Calculated properties

Crystal	Symmetry	Case	experiment	Functional	Average volume per atom [Å³/atom]
monoclinic I2O5	#14	-	-	PBEsol	15
tetragonal ordered ZnS0.5Se0.5	#115	-0.75% equibiaxial strain in (110)	-	Stillinger-Weber (force field)	21
hexagonal bismuth tantalum carbide (BiTaC2)	#186	-	-	LDA	18
cubic GeHfO4	#216	-	GeHfO4 (I41/a): volume = 10.34 Å³/atom (diffraction)	PBE	26
SnSi4C5	R3m	+1.5% biaxial strain in the (0001) plane	-	MACE-MPA-0+D3(BJ) (machine-learned potential)	12
trigonal ordered InP0.5As0.5	#156	-	-	PET-OMAD-S (machine-learned potential)	27
tetragonal La-Rh-In-Pb compound LaRh2InPb	#107	-	-	MACE-MPA-0 (machine-learned potential)	24
Sn2S3Se	P2/m	-	-	PET-OMAD-S+D3(BJ) (machine-learned potential)	22